Calculated properties

With PBEsol, we obtain for Cu1 O2 Zn1 [Pmmn] a calculated band-gap energy of 0.00 eV.
With MACE-MPA-0+D3(BJ) (machine-learned potential), we obtain for Ba2OTe [P4/nmm] (-2% biaxial strain in the (001) plane) a volume per atom of 30.9 Å³ per atom. Experiment gives unstrained Ba2OTe (P4/nmm) a volume of 31.49 Å³/atom (200 K, diffraction).
With HISS, we obtain for Ba1 Ge1 Pt2 [P6<sub>3</sub>/mmc] an electronic density of states near the Fermi level (within about 0.2 eV) of 0.389 states/eV per atom.
With HSE06, we obtain for Cd1 Sn1 Te4 Zn2 [I-4] (+1.5% biaxial strain in the (001) plane, other dimensions held) a calculated minimum direct band gap of 1.945 eV, an E<sub>strain</sub> of 3.571 meV/atom and a mean in-plane normal stress in the tension-positive convention of 1.211 GPa.
With HSE06, we obtain for CuTi2Sb3 [P-4m2] (on the lattice of CuTa2Sb3) an electronic density of states near the Fermi level (within about 0.2 eV) of 0.446 states/eV per atom, a modulus of rigidity (Hill average) of 58.49 GPa, an E<sub>VRH</sub> of 147.8 GPa, a stiffness matrix element C11 of 177.4 GPa, a stiffness matrix element C12 of 85.46 GPa and a stiffness matrix element C13 of 60.04 GPa.
With MACE-MPA-0 (machine-learned potential), we obtain for ordered Ti<sub>2</sub>Sn<sub>0.5</sub>Si<sub>0.5</sub>C [P-6m2] (+1% uniaxial strain along [11-20], other dimensions held) an E<sub>strain</sub> of 1.259 meV/atom and a uniaxial stress (tension positive) of 2.844 GPa.
With PBEsol, we obtain for Gd1 Se2 Tl1 [R-3m] a volume per atom of 28.3 Å³ per atom.
With r2SCAN, we obtain for Ca1 In1 La1 Li1 [P4<sub>2</sub>/mmc] a ρ of 4.175 g/cm³ and an average nearest-neighbor distance ⟨d<sub>NN</sub>⟩ of 3.387 Å.
Calculations on ordered BiSe<sub>1.75</sub>S<sub>0.25</sub> [Cm] with rev-vdW-DF2 (remark: doubtful) yield a conduction-band effective mass of 0.22 m₀.
Calculations on Ag1 Ba2 F2 Li1 Te2 [P-4m2] with G0W0+BSE yield a reflectance at 589 nm of 16.96 % and an index of refraction at 589 nm of 2.400.
With PBEsol, we obtain for Ti3Co2Ni [C2/c] (-2.25% uniaxial strain along [001]) a volume per atom of 12.9 Å³ per atom.
Calculations on orpiment (As<sub>2</sub>S<sub>3</sub>) (+2% biaxial strain in the (010) plane) with PET-OMat-S+D3(BJ) (machine-learned potential) yield a volume per atom of 22.9 Å³ per atom. Experimentally, unstrained As2S3 (P21/c) has a volume of 23.14 Å³/atom (diffraction).